Q: What does PBE+U give for CrCs₂F₁₂Ni₃ [#166]?
A: The a-axis length is 7.284 Å and the unit-cell parameter c is 18.32 Å.

Q: What does PET-MAD-S 1.6 (machine-learned potential) give for LaP₁₂Ru₄ [#204] (+1% uniaxial strain along [001], other dimensions held)?
A: The E_strain is 1.320 meV atom⁻¹ and the uniaxial stress (tension positive) is 2.688 GPa.

Q: What does PET-OMat-S (machine-learned potential) give for Mo₃N₇W₄ [#156]?
A: The elastic-constant Debye temperature TD is 488.3 K.

Task: estimate the SevenNet-0 (machine-learned potential) result for GeSi [#166].
Answer: ΔEf -0.01 eV/atom

Task: estimate the GGA-PBEsol result for a 2D slab of BrGe₂IP₂Sn₂ (+1.5% biaxial strain in its plane) (remark: doubtful).
Answer: electron effective mass 0.35 m₀

Task: estimate the PBE+D3(BJ) result for calcite lutetium borate [#167].
Answer: orientationally averaged effective hole mass (harmonic average) 1.323 m₀

Q: What does GGA-PBEsol give for Al₃HfNi₃Zr₂ [#38] (+1.5% biaxial strain in the (001) plane)?
A: The density of states N(E) averaged over approximately EF ± 0.2 eV is 0.499 states/eV per atom, the E_strain is 5.368 meV atom⁻¹ and the mean in-plane stress σ∥ (positive = tensile) is 3.497 GPa.

Q: What does HSEsol give for a 2D slab of platinum ditelluride?
A: The CBM depth below vacuum is 4.02 eV.

Task: estimate the r²SCAN result for As₂In₄PSb [#25] (remark: doubtful: the gap is so narrow that the bands may be crossed or inverted).
Answer: theoretical smallest direct gap 0.024 eV

Q: What does GGA-PBE give for Mn2Ir3Au3 [P-4m2]?
A: The density of states N(E) averaged over approximately EF ± 0.2 eV is 0.823 states/eV per atom, the spin polarization near the Fermi level is 39.64 % and the largest local magnetic moment (spin contribution) is 4.109 Bohr magnetons.

Task: estimate the SevenNet-l3i5 (machine-learned potential) result for O₈Ti₃V [#12].
Answer: average volume per atom 10.6 Å³/atom

Task: estimate the r²SCAN result for O₆Pb₂SbSc [#123].
Answer: a-axis length 5.731 Å, unit-cell parameter c 4.073 Å, ρ_calc 8.405 g/cm3, mean nearest-neighbor separation 2.157 Å, minimum distance from Sc to its nearest neighbors 2.036 Å and d_max from Sc to its first coordination shell 2.107 Å

In experiments on TbN (Fm-3m), the saturation moment per atom is 4.25 μB (low-temperature saturation moment).
Task: estimate the GGA-PBE result for TbN [Fm-3m].
Answer: net magnetization 3.03 Bohr magnetons per atom

Q: What does rev-vdW-DF2 give for MoSe₄V [#187]?
A: The ΔEf is -0.70 eV/atom.

Task: estimate the GGA-PBEsol result for zirconium nitride [#194].
Answer: density of states N(E) averaged over approximately EF ± 0.2 eV 0.301 states/eV per atom

Task: estimate the GGA-PBE result for Ti3Si3N8 [Pm].
Answer: average Ti-site bond length (4 nearest neighbors) 1.908 Å